Computed values

Ga2AlP2Sb (space group I-4m2) by HSE06@PBE → calculated band gap 1.14 eV
Ga3AlN4(11-20) surface (space group P3m1), 6.4 Å thick film by HSE06@PBE → calculated band gap 3.16 eV; vs expt.: Ga3AlN4 (alloy, P63mc): band gap = 3.95 eV (film, 106 nm, 300 K, spectroscopic ellipsometry)